DFT results

Crystal & Symmetry & Method & Result & experimental value \\
\hline
LaCu2Al4Si & P4/nmm & r2SCAN meta-GGA & occupation n_5d per La atom 2.4; mean energy of the filled lanthanum 5d states measured from the Fermi level -2.80 eV; occupation n_4f per La atom 0.2; mean energy of the filled lanthanum 4f states measured from the Fermi level -1.92 eV; occupation n_3d per Cu atom 9.7; mean energy of the filled copper 3d states measured from the Fermi level -4.24 eV & - \\
SnGa2Ag2 & C2/m, No. 12 & r2SCAN meta-GGA & Drude plasma energy ħΩ_p 7.32 eV; √⟨v_F²⟩ 11.7 ×10⁵ m/s; λ × ρ0 11.2 ×10⁻¹⁶ Ω m²; lowest Drude plasma frequency 6.26 eV; largest intraband plasma frequency 8.03 eV; ρλ along the most favorable axis 9.66 ×10⁻¹⁶ Ω m² & - \\
PtO2 & R-3m, No. 166 & r2SCAN+rVV10 & calculated energy gap 1.68 eV & PtO2 (P-3m1): band gap 1.3 eV (film, optical) \\
TiHf2As3 & P-3m1, No. 164 & r2SCAN meta-GGA & calculated band gap with SOC 0.00 eV & - \\